Simulation summary

rhombohedral CoCs2O12Te3 in R-3m, rhombohedral by r²SCAN+U => largest atom-resolved magnetic moment 1.05 μB, saturation magnetisation μ_0M_s 0.00 T, energetic preference for ferromagnetism over the lowest-lying alternative ordering -2 meV per magnetic atom
Ru3GaAs2 in P212121 by r²SCAN+rVV10 => largest atom-resolved magnetic moment 0.35 μB, saturation magnetisation μ_0M_s 0.13 T, spin polarization ratio at the Fermi energy (absolute value) 99 %, energetic preference for ferromagnetism over the lowest-lying alternative ordering 4 meV per magnetic atom
rhombohedral B2BaO6V in R-3, rhombohedral by r²SCAN+U (remark: the magnetic order is undecided) => largest atom-resolved magnetic moment 0.84 μB, saturation magnetisation μ_0M_s 0.10 T, energetic preference for ferromagnetism over the lowest-lying alternative ordering 0.0 meV per magnetic atom
Ba2CoSbO6 in Amm2 by r²SCAN+U => largest atom-resolved magnetic moment 2.91 μB, saturation magnetisation μ_0M_s 0.00 T, energetic preference for ferromagnetism over the lowest-lying alternative ordering -21 meV per magnetic atom
rhombohedral Co3Sn2Zr2 in R3m, rhombohedral by r2SCAN meta-GGA => largest atom-resolved magnetic moment 1.46 μB, saturation magnetisation μ_0M_s 0.00 T, spin polarization ratio at the Fermi energy (absolute value) 0.00 %
orthorhombic GeO4V in Cmmm, orthorhombic by r2SCAN meta-GGA => largest atom-resolved magnetic moment 0.76 μB, saturation magnetisation μ_0M_s 0.00 T, energetic preference for ferromagnetism over the lowest-lying alternative ordering -24 meV per magnetic atom
trigonal BaIr2O6 in P-31m, trigonal by r2SCAN meta-GGA => largest atom-resolved magnetic moment 0.40 μB, saturation magnetisation μ_0M_s 0.00 T, spin polarization ratio at the Fermi energy (absolute value) 0.00 %, energetic preference for ferromagnetism over the lowest-lying alternative ordering -13 meV per magnetic atom
triclinic Ba7F48Ir8Mg in P-1, triclinic by r2SCAN meta-GGA (remark: the magnetic order is undecided) => largest atom-resolved magnetic moment 0.51 μB, saturation magnetisation μ_0M_s 0.10 T, energetic preference for ferromagnetism over the lowest-lying alternative ordering 0.0 meV per magnetic atom
triclinic CuF48Pd8Sr7 in P-1, triclinic by r2SCAN meta-GGA (remark: the magnetic order is undecided) => largest atom-resolved magnetic moment 0.77 μB, saturation magnetisation μ_0M_s 0.01 T
triclinic CrMoNi3O12S in P-1, triclinic by r²SCAN+D4 => largest atom-resolved magnetic moment 1.66 μB, saturation magnetisation μ_0M_s 0.00 T, energetic preference for ferromagnetism over the lowest-lying alternative ordering -13 meV per magnetic atom
Ni2GaO4 in Fd-3m by r2SCAN meta-GGA => largest atom-resolved magnetic moment 1.33 μB, saturation magnetisation μ_0M_s 0.51 T, spin polarization ratio at the Fermi energy (absolute value) 100 %, energetic preference for ferromagnetism over the lowest-lying alternative ordering 8 meV per magnetic atom
trigonal Ba7BiCu2 in P3m1, trigonal by r²SCAN+rVV10 => largest atom-resolved magnetic moment 0.09 μB, saturation magnetisation μ_0M_s 0.02 T, spin polarization ratio at the Fermi energy (absolute value) 63 %
NiPtO3 in P21/c by r²SCAN+U => largest atom-resolved magnetic moment 1.65 μB, saturation magnetisation μ_0M_s 0.00 T, energetic preference for ferromagnetism over the lowest-lying alternative ordering -1 meV per magnetic atom
cubic MgO2V in Fd-3m, cubic by HSE06 hybrid DFT => largest atom-resolved magnetic moment 2.18 μB, saturation magnetisation μ_0M_s 0.00 T, energetic preference for ferromagnetism over the lowest-lying alternative ordering -254 meV per magnetic atom
CoNi9 in Cmc21 by r2SCAN meta-GGA => largest atom-resolved magnetic moment 2.05 μB, saturation magnetisation μ_0M_s 0.94 T, spin polarization ratio at the Fermi energy (absolute value) 74 %, energetic preference for ferromagnetism over the lowest-lying alternative ordering 25 meV per magnetic atom [expt.: Co0.1Ni0.9 (alloy, fcc, Fm-3m): saturation moment per atom = 0.712 μB (298 K)]
IrCu in R-3m by r2SCAN meta-GGA (remark: the magnetic order is undecided) => largest atom-resolved magnetic moment 0.25 μB, saturation magnetisation μ_0M_s 0.13 T, spin polarization ratio at the Fermi energy (absolute value) 9 %, energetic preference for ferromagnetism over the lowest-lying alternative ordering 1 meV per magnetic atom
trigonal Co14Fe12Ga4Rb in P3m1, trigonal by r2SCAN meta-GGA (remark: the magnetic order is undecided) => largest atom-resolved magnetic moment 3.10 μB, saturation magnetisation μ_0M_s 1.68 T, spin polarization ratio at the Fermi energy (absolute value) 6 %, energetic preference for ferromagnetism over the lowest-lying alternative ordering 0.0 meV per magnetic atom
tetragonal In32NbSn16Te15 in P-4, tetragonal by r²SCAN+rVV10 => largest atom-resolved magnetic moment 2.47 μB, saturation magnetisation μ_0M_s 0.00 T, energetic preference for ferromagnetism over the lowest-lying alternative ordering -8 meV per magnetic atom
LaPrNi8Ru2 in C222 by r2SCAN meta-GGA (remark: 4f moments left out) => largest atom-resolved magnetic moment 1.06 μB, saturation magnetisation μ_0M_s 0.40 T, spin polarization ratio at the Fermi energy (absolute value) 45 %, energetic preference for ferromagnetism over the lowest-lying alternative ordering 11 meV per magnetic atom
MgFeO2 in Amm2 by r²SCAN+U => largest atom-resolved magnetic moment 3.27 μB, saturation magnetisation μ_0M_s 0.00 T, energetic preference for ferromagnetism over the lowest-lying alternative ordering -91 meV per magnetic atom
PbGd4Se3 in I4/mmm by r²SCAN+rVV10 => largest atom-resolved magnetic moment 7.07 μB, saturation magnetisation μ_0M_s 0.00 T, spin polarization ratio at the Fermi energy (absolute value) 0.00 %, energetic preference for ferromagnetism over the lowest-lying alternative ordering -31 meV per magnetic atom
tetragonal Ni3Y in I-42d, tetragonal by r2SCAN meta-GGA => largest atom-resolved magnetic moment 0.64 μB, saturation magnetisation μ_0M_s 0.14 T, spin polarization ratio at the Fermi energy (absolute value) 45 %, energetic preference for ferromagnetism over the lowest-lying alternative ordering 72 meV per magnetic atom [expt.: Ni3Y (R-3m): ordered moment = 0.057 μB (for Ni, neutron diffraction), saturation moment per atom = 0.03 μB (magnetic measurement)]
orthorhombic As4Ba2O2TaTi3 in Pmmm, orthorhombic by r2SCAN meta-GGA (remark: the magnetic order is undecided) => largest atom-resolved magnetic moment 0.34 μB, saturation magnetisation μ_0M_s 0.00 T, spin polarization ratio at the Fermi energy (absolute value) 0.00 %, energetic preference for ferromagnetism over the lowest-lying alternative ordering -4 meV per magnetic atom
triclinic Mo3O8V in P1, triclinic by r2SCAN meta-GGA => largest atom-resolved magnetic moment 1.31 μB, saturation magnetisation μ_0M_s 0.00 T, spin polarization ratio at the Fermi energy (absolute value) 0.00 %, energetic preference for ferromagnetism over the lowest-lying alternative ordering -48 meV per magnetic atom
monoclinic Co2Mg3Mn2O8 in C2/m, monoclinic by r²SCAN+U => largest atom-resolved magnetic moment 4.22 μB, saturation magnetisation μ_0M_s 0.00 T, energetic preference for ferromagnetism over the lowest-lying alternative ordering -6 meV per magnetic atom
trigonal CrGaS3 in P3c1, trigonal by r²SCAN+rVV10 (remark: the magnetic order is undecided) => largest atom-resolved magnetic moment 2.77 μB, saturation magnetisation μ_0M_s 0.35 T, energetic preference for ferromagnetism over the lowest-lying alternative ordering 0.0 meV per magnetic atom
orthorhombic Mg2MnN2 in Ibca, orthorhombic by r²SCAN+rVV10 => largest atom-resolved magnetic moment 3.60 μB, saturation magnetisation μ_0M_s 0.00 T, energetic preference for ferromagnetism over the lowest-lying alternative ordering -349 meV per magnetic atom
V3O in P42/mnm by r2SCAN meta-GGA => largest atom-resolved magnetic moment 0.78 μB, saturation magnetisation μ_0M_s 0.00 T, spin polarization ratio at the Fermi energy (absolute value) 0.00 %
rhombohedral AuCs2 in R-3m, rhombohedral by r²SCAN+rVV10 (remark: the magnetic order is undecided) => largest atom-resolved magnetic moment 0.02 μB, saturation magnetisation μ_0M_s 0.02 T, spin polarization ratio at the Fermi energy (absolute value) 17 %
orthorhombic CaCu4O5 in Pmmn, orthorhombic by r²SCAN+U+rVV10 => largest atom-resolved magnetic moment 0.65 μB, saturation magnetisation μ_0M_s 0.00 T, energetic preference for ferromagnetism over the lowest-lying alternative ordering -127 meV per magnetic atom
rhombohedral Fe5In2Ti6 in R-3m, rhombohedral by r2SCAN meta-GGA => largest atom-resolved magnetic moment 2.66 μB, saturation magnetisation μ_0M_s 0.21 T, spin polarization ratio at the Fermi energy (absolute value) 15 %
monoclinic O3Y in C2/m, monoclinic by r²SCAN+rVV10 => largest atom-resolved magnetic moment 0.56 μB, saturation magnetisation μ_0M_s 0.00 T, energetic preference for ferromagnetism over the lowest-lying alternative ordering -9.9 meV per magnetic atom